Computed values

[DFT (PBE)] Hf2ZrNbO8 in Pmm2, +2% biaxial strain in the (001) plane, other dimensions held: E(ε) − E(0) = 15.22 meV per atom, average in-plane stress (σ_xx + σ_yy)/2 (tensile > 0) = 10.83 GPa
[PBE+D3(BJ)] rhombohedral MnBi2Te4 in R-3m, -4.5% uniaxial strain along [11-20]: cell length c = 41.06 Å, theoretical density = 7.792 g/cc, average nearest-neighbor distance = 2.945 Å, shortest bond length from Te to its first coordination sphere = 2.844 Å, maximum distance from Te to its first-shell neighbors = 3.048 Å, average transverse strain = 1.434 % [expt.: unstrained MnBi2Te4 (R-3m): a = 4.334, c = 40.91 Å (diffraction)]
[DFT-LDA] rhombohedral RhCo in R-3m (remark: not the ground state): theoretical density = 11.41 g/cc, average nearest-neighbor distance = 2.531 Å, cell parameter a = 2.576 Å, cell length c = 12.29 Å, shortest interatomic distance involving Rh = 2.531 Å
[PET-OMat-S (machine-learned potential)] K2Mg2SbBi in P4mm: Voigt–Reuss–Hill shear modulus = 12.80 GPa, Young's modulus (Voigt–Reuss–Hill average) = 31.67 GPa, C11 = 46.69 GPa, C12 = 6.66 GPa, C13 = 11.48 GPa, C33 = 30.11 GPa
[GW (G0W0@PBE)] orthorhombic silicon(IV) oxide (SiO2) in Ibam, at 8 GPa: computed band gap E_g = 7.7 eV [expt.: SiO2 (phase not stated) at ambient pressure: band gap = 9.0 eV (300 K)]
[DFT (PBE)] antifluorite dilithium selenide in Fm-3m, +1.5% biaxial strain in the (110) plane, other dimensions held: static dielectric constant κ = 9
[LAK] tetragonal Y2NiSiO6 in P4/mmm: density of electronic states g(E) within roughly 0.2 eV on either side of the Fermi level = 0.059 states/eV per atom, spin polarization near E_F = 11.35 %, maximum local spin moment = 1.675 Bohr magnetons
[DFT (PBEsol)] L12 FeNi3 in Pm-3m: density of electronic states g(E) within roughly 0.2 eV on either side of the Fermi level = 0.758 states/eV per atom, spin polarization near E_F = -58.88 %, maximum local spin moment = 2.829 Bohr magnetons [expt.: ordered moment = 2.97 μB (Cu3Au type (L1_2), for Fe, 298 K, neutron diffraction and magnetization)]